Simulation summary

Q: What does DFT (PBEsol) give for the calcium tin oxide Ca2SnO4 (I4/mmm, tetragonal)?
A: The volume is 14 Å³/atom.
Measurements on Ca2SnO4 (Pbam) find a volume of 13.02 Å³/atom (diffraction).

Task: estimate the HSE06 hybrid DFT result for MgCdZnSe3 (P63mc).
Answer: volume 26 Å³/atom

Task: estimate the HSE06 hybrid DFT result for the rubidium potassium lithium phosphide RbKLiP (P21/m, monoclinic).
Answer: volume 30 Å³/atom

Task: estimate the DFT (PBEsol) result for the barium boride BaB6 (Pm-3m, cubic).
Answer: volume 11 Å³/atom
Experimentally, BaB6 (Pm-3m) has a volume of 11.11 Å³/atom (diffraction).